First-principles data

When GaNbF6 (Fm-3m) is calculated with GW (G0W0 from HSE06), the theoretical minimum direct energy gap is 8.017 eV.
When SiSSe (Ima2) is calculated with PET-OMAD-S+D3(BJ) (machine-learned potential) (remark: doubtful: it relaxed to a cell whose proportions differ from the given one's by over 8%), the lowest ω_opt(Γ) (< 0 if imaginary) is 65.21 cm^-1.
When ZnPSe2S (P-1) is calculated with HSE06+D3, the highest phonon frequency at q = 0 for the cell used in the calculation is 572.3 cm^-1 and the enthalpy of mixing ΔH_mix from the R-3 end members ZnPS3 and ZnPSe3 is 3.386 meV/atom.
When MgLaCu2 (Fm-3m) (+1.2% isotropic strain within the (111) plane) is calculated with PET-OMAD-S (machine-learned potential) (remark: without LO-TO splitting), the highest-frequency Γ mode without LO–TO splitting is 211 cm^-1.
When hexagonal GaS (-2.25% strain applied along the [0001] axis) is calculated with rev-vdW-DF2, the average volume per atom is 21.3 Å3/atom. When unstrained GaS (P63/mmc) is measured, the volume is 21.57 Å³/atom (diffraction).
When Pd4AuSn (C2/m) (-0.75% strain applied along the [001] axis) is calculated with DFT-PBEsol, the density of electronic states g(E) within roughly 0.2 eV on either side of the Fermi level is 0.427 states/eV per atom, the energy difference ΔE with respect to the unstrained lattice is 0.373 meV/atom and the uniaxial tensile stress (negative in compression) is -1.027 GPa.
When LaBiGa2O6 (Imm2) is calculated with DFT (r2SCAN) (remark: without LO-TO splitting), the highest-frequency Γ mode without LO–TO splitting is 702 cm^-1.
When RbIBr2 (R-3m) (on the lattice of KIBr2) is calculated with DFT (r2SCAN), the lowest ω_opt(Γ) (< 0 if imaginary) is 61.05 cm^-1, the direction-averaged optical dielectric constant is 2.873, the n_avg (long-wavelength limit, mean over directions) is 1.695 and the birefringence (ne − no) is 0.602.
We ran hybrid DFT (HSE06) on wurtzite MgSe (P63mc) (-3% biaxial strain in the (10-10) plane) and found that its average volume per atom is 25.6 Å3/atom.
When Sn4Se7S (R3m) is calculated with DFT-PBEsol, the VRH shear modulus G is 21.79 GPa, the VRH-averaged elastic modulus E is 54.19 GPa, the highest phonon frequency at q = 0 for the cell used in the calculation is 277.7 cm^-1, the enthalpy of mixing ΔH_mix from the Fd-3m end members SnS2 and SnSe2 is 1.995 meV/atom, the VRH Poisson's ratio is 0.244 and the longitudinal wave velocity of the polycrystalline aggregate is 3.378 km s⁻¹.
When B3AlP3Sb (Cm) is calculated with DFT (r2SCAN), the average volume per atom is 15.3 Å3/atom.
When In2Ga3P3Bi2 (R3m) is calculated with r2SCAN+SOC, the density of electronic states g(E) within roughly 0.2 eV on either side of the Fermi level is 0.122 states/eV per atom.
We ran rVV10 on NbTe2Br2 (P-1) ((001) biaxial strain, ε∥ = +4.5%, ε⊥ = 0) and found that its theoretical bandgap is 0.34 eV.
We ran hybrid DFT (HSE06) on SrMoF6 (I4/m) and found that its magnetic moment is 0.25 Bohr magnetons per atom.
We ran MACE-MPA-0 (machine-learned potential) on TaAu (Pmmn) (remark: doubtful: it relaxed to a cell whose proportions differ from the given one's by over 8%) and found that its ΔHf is -0.08 eV/atom.
We ran Stillinger-Weber (force field) on CdHg2Zn2Se5 (I-4m2) ((001) biaxial strain, ε∥ = +2%, ε⊥ = 0) and found that its energy difference ΔE with respect to the unstrained lattice is 8.272 meV/atom and its mean biaxial stress (tension positive) is 2.487 GPa.
We ran DFT-PBEsol on Cu2CdSnS2TeSe (P1) and found that its aggregate shear-wave velocity VS is 2.008 km s⁻¹ and its θD from elastic constants is 234.5 K.
We ran DFT (r2SCAN) on Ba2SrMn2O8 (R-3m) (-0.75% biaxial strain in the (0001) plane) and found that its maximum spin magnetic moment on a single atom is 1.537 μB, its energy difference ΔE with respect to the unstrained lattice is 0.728 meV/atom and its mean biaxial stress (tension positive) is -1.039 GPa.
When WTiSi (Pmmn) (in the WMoSi lattice) is calculated with HISS+SOC, the theoretical bandgap is 0.00 eV.
We ran DFT (r2SCAN) on Ti3Nb (Amm2) and found that its density of electronic states g(E) within roughly 0.2 eV on either side of the Fermi level is 1.578 states/eV per atom, its mean magnitude of the group velocity on the Fermi surface is 2.626 10⁵ m/s, its isotropically averaged Drude plasma energy is 4.662 eV and its mean ρ0 × λ over crystal directions is 7.124 10⁻¹⁶ Ω m².
When InTaF6 (Fm-3m) is calculated with DFT (r2SCAN) (remark: doubtful: two programs disagree under PBEsol), the mean distance between the indium site and the 6 closest atoms is 2.777 Å.
When Si2N2O (Cmc21) (+1.5% biaxial strain in the (001) plane) is calculated with DFT (r2SCAN), the theoretical bandgap is 5.42 eV.
When Sc2Se3 (R-3c) is calculated with hybrid DFT (HSE06), the cell length a is 6.751 Å, the lattice parameter c is 18.43 Å, the density is 4.477 g/cm³, the mean nearest-neighbour distance is 2.683 Å and the average bond length from Se to its 4 closest atoms is 2.705 Å. Experimentally, Sc2Se3 (Sc2S3 type, orthorhombic, Fddd) has a density of 4.55 g/cm³ (298 K).
When stannite-type Cu2HgSnSe4 (+4.5% shear, axes [001] and [110]) is calculated with DFT (r2SCAN), the mean nearest-neighbour distance is 2.468 Å, the shortest Se–neighbor distance in the first coordination shell is 2.413 Å and the longest Se bond length in the first coordination shell is 2.696 Å.